| Formula | Space group | Case | Functional | Remark | Result | expt. |
|---|---|---|---|---|---|---|
| NiPtSi | Pnma | - | r²SCAN | - | electric field gradient Vzz at Pt -2.35 ×10²¹ V/m²; asymmetry parameter η of the Pt EFG tensor 0.50 | - |
| TiPtGa | P6₃/mmc | - | r²SCAN | - | electric field gradient Vzz at Pt 26.1 ×10²¹ V/m²; asymmetry parameter η of the Pt EFG tensor 0.00 | - |
| Gd6IrCl11 | C2/m | 193Ir Mössbauer spectrum | r2SCAN+rVV10 | - | quadrupolar splitting for Ir 16.53 mm/s; electric field gradient Vzz at Ir 107 ×10²¹ V/m²; asymmetry parameter η of the Ir EFG tensor 0.07 | - |
| inverse spinel Zn₂SnO₄ | Imma | Cl substituting for O, site 8h at 0 0.02 0.23, in the growth that favours it most | r2SCAN with HSE06 band edges | - | defect formation enthalpy with the Fermi energy at midgap 0.15 eV | - |
| BaPtCuAl₅ | Imm2 | - | r²SCAN | - | electric field gradient Vzz at Pt -3.34 ×10²¹ V/m²; asymmetry parameter η of the Pt EFG tensor 0.57 | - |
| cinnabar HgTe | - | - | r2SCAN+SOC | The undoped crystal's own electrons and holes change the coefficient by 10 μV/K or more up to 10¹⁸ per cm³ at 600 K and up to 10¹⁹ at 900 K, and the second set's often at heavier doping and lower temperature too. Those values, of which some even have their sign reversed, hang on the gap, and on giving electrons and holes the same relaxation time. r2SCAN usually makes a gap too narrow. HSE06 gives these bands a gap of 0.89 eV | ni at 300 K 6.4e+13 cm^-3 | - |
| V2Pd9Ga | P4/mmm | - | r2SCAN+SOC | - | orbital moment of V for c-axis magnetisation 0.002 μ_B; mL(V) with spins along the a direction 0.007 μ_B | - |
| EuHgSn | P6₃mc | - | r²SCAN | - | Hg quadrupolar coupling constant CQ (absolute value) 121 MHz; highest nuclear quadrupole resonance frequency of mercury 60.4 MHz | - |
| Ba₄Pt₃Au | Pmm2 | 197Au Mössbauer spectrum | r²SCAN | - | quadrupolar splitting for Au 2.16 mm/s; electric field gradient Vzz at Au 19.9 ×10²¹ V/m²; asymmetry parameter η of the Au EFG tensor 0.39 | - |
| NbW₇ | P4/mmm | - | r²SCAN | - | minimum Drude plasma frequency over polarization directions 6.31 eV; energy of the lowest plasmon mode 15.48 eV | - |
| Y5RuPt2 | Pbam | - | r²SCAN | - | electric field gradient Vzz at Pt -2.55 ×10²¹ V/m²; asymmetry parameter η of the Pt EFG tensor 0.76 | - |
| Sr₂(NO₃)(OH)₃ | P-62m | H vacancy defect | HSE | - | trap level Et − Ev (+/0) 1.08 eV; trap depth Ec − Et (+/0) 3.66 eV; trap level Et − Ev (0/-) 3.12 eV; trap depth Ec − Et (0/-) 1.62 eV | - |
| F-43m GaSb(110) on Pnma LaYO3(001) | - | - | r2SCAN+rVV10 | - | interface dipole potential 1.32 eV | - |
| Fe1.5Ga0.5O3 | R-3c | random alloy | r2SCAN+U | - | spin magnetisation per atom 0.00 μB per atom | - |
| BiNiO3 | R3 | - | r²SCAN | - | TCW 91 K | BiNiO3 (perovskite, P-1): Curie-Weiss temperature = -262 K |
| SnWO₄ | Pnna | - | HSE06+SOC | - | intrinsic conductivity per unit relaxation time (σ/τ) at T = 900 K 4.5e-05 ×10¹⁸ per Ω m s | - |
| skippenite (Bi2TeSe2) | R-3m | - | HSE06+SOC | - | S_undoped(900 K) -50 μV K⁻¹ | - |
| SrCaPdAu | Amm2 | - | r²SCAN | - | electric field gradient Vzz at Au 20.7 ×10²¹ V/m²; asymmetry parameter η of the Au EFG tensor 0.09; Au quadrupolar coupling constant CQ (absolute value) 274 MHz; highest nuclear quadrupole resonance frequency of gold 137 MHz | - |
| Ba2Rh | P63mc | - | r2SCAN+rVV10 | - | density of electronic states at εF 0.47 per eV per atom | - |
| MnSnO₄ | I-4m2 | - | r2SCAN+U | - | one-dimensional rms displacement of Mn atoms at 298 K 0.061 angstrom; one-dimensional rms displacement of Sn atoms at 298 K 0.058 angstrom; one-dimensional rms displacement of O atoms at 298 K 0.086 angstrom | - |
| Rb2PaIr3O12 | R-3m | - | r²SCAN | - | Fermi-level DOS including spin-orbit effects 0.11 per eV per atom | - |
| AgAu₄Zn₃ | P4/mmm | 197Au Mössbauer spectrum | r²SCAN | - | quadrupolar splitting for Au 0.70 mm/s; electric field gradient Vzz at Au 5.99 ×10²¹ V/m²; asymmetry parameter η of the Au EFG tensor 0.82 | - |
| monazite-type LaVO₄ | - | on the r2SCAN structure | G0W0 from PBE | - | calculated band gap 5.5 eV | band gap = 3.5 eV (monoclinic monazite, powder) |
| Zr on InAlAs2(110) | - | - | r²SCAN | - | specific interface energy γi -1.25 J/m^2 | - |